Computed values

MACE-MPA-0 (machine-learned potential) run on RhIrSrS6 (P312, #149) (remark: without LO-TO splitting) finished: highest zone-center phonon = 312 cm⁻¹
PBEsol run on Pd5Sr (P6/mmm, #191) (remark: without LO-TO splitting) finished: highest zone-center phonon = 253 cm⁻¹
PBEsol run on Mg2Sc2Cu (I4/mmm), -1.5% uniaxial strain along [100] (remark: without LO-TO splitting) finished: highest zone-center phonon = 259 cm⁻¹
PET-OMAD-S (machine-learned potential) run on SnMg2SrSi (I4mm, #107) (remark: without LO-TO splitting) finished: highest zone-center phonon = 308 cm⁻¹
PBEsol run on Co3Fe2Si (P-3m1, #164) (remark: without LO-TO splitting) finished: highest zone-center phonon = 335 cm⁻¹
GFN1-xTB (tight binding) run on AlIn4N5 (I-4m2, #119) (remark: without LO-TO splitting) finished: highest zone-center phonon = 459 cm⁻¹
rVV10 run on PtSBr2 (P21/m) (remark: without LO-TO splitting) finished: highest zone-center phonon = 362 cm⁻¹
PBEsol run on PdNa2S2 (Cmc2_1, #36) (remark: without LO-TO splitting) finished: highest zone-center phonon = 331 cm⁻¹
MACE-MPA-0 (machine-learned potential) run on Al2NiMo (Fm-3m, #225), ε_biax = +3% in the (001) plane (remark: without LO-TO splitting) finished: highest zone-center phonon = 320 cm⁻¹
r2SCAN run on Mn2La4Ca2ON (I4/mmm, #139) (remark: without LO-TO splitting) finished: highest zone-center phonon = 364 cm⁻¹
PBEsol run on Al2GaInN4 (P-42m, #111), ε_biax = +0.8% in the (110) plane (remark: without LO-TO splitting) finished: highest zone-center phonon = 659 cm⁻¹
r2SCAN run on chalcopyrite CdSiAs2 (I-42d), +3% shear strain between [110] and [001] (remark: without LO-TO splitting) finished: highest zone-center phonon = 387 cm⁻¹
r2SCAN run on SrSi2-type BaSi2, (111)-plane biaxial strain: +2%, cell clamped out of plane (remark: without LO-TO splitting) finished: highest zone-center phonon = 331 cm⁻¹; vs experiment: BaSi2 (orthorhombic, Pnma): highest zone-centre phonon 486 cm⁻¹ (film, Raman microscopy)
HSE06 run on AuRu2Y3 (P4/mmm, #123), uniaxially strained by +1.5% along [100] (remark: without LO-TO splitting) finished: highest zone-center phonon = 215 cm⁻¹
PET-MAD-S 1.6+D3(BJ) (machine-learned potential) run on RuO4 (I-42m, #121), under 6 GPa (remark: without LO-TO splitting) finished: highest zone-center phonon = 960 cm⁻¹
PBEsol run on KCsH2S2 (Pm, #6), ε_biax = +1% in the (100) plane (remark: without LO-TO splitting) finished: highest zone-center phonon = 2563 cm⁻¹
PBEsol run on NbAlBa2O6 (P4/mmm, #123) (remark: without LO-TO splitting) finished: highest zone-center phonon = 685 cm⁻¹
LDA run on rhombohedral Sb (R-3m, #166) (remark: without LO-TO splitting) finished: highest zone-center phonon = 149 cm⁻¹; vs experiment: highest zone-centre phonon 150.1 cm⁻¹ (rhombohedral beta-antimony, Raman microscopy)
r²SCAN+D4 run on Ga4InAs5 (I-4m2, #119) (remark: without LO-TO splitting) finished: highest zone-center phonon = 277 cm⁻¹
PET-MAD-S 1.6 (machine-learned potential) run on MgGePAs (I2_12_12_1, #24) (remark: without LO-TO splitting) finished: highest zone-center phonon = 358 cm⁻¹
rVV10 run on Al4Ga4TeSe7 (P3m1, #156), uniaxially strained by +2% along [11-20] (remark: without LO-TO splitting) finished: highest zone-center phonon = 431 cm⁻¹
rVV10 run on GeS2 (P63mc) (remark: without LO-TO splitting) finished: highest zone-center phonon = 377 cm⁻¹
PBEsol run on Rb2MgCdF6 (Fm-3m), +2.25% biaxial strain in the (001) plane, other dimensions held (remark: without LO-TO splitting) finished: highest zone-center phonon = 454 cm⁻¹
SevenNet-l3i5 (machine-learned potential) run on Ca2OBrI (C2/m, #12) (remark: without LO-TO splitting) finished: highest zone-center phonon = 498 cm⁻¹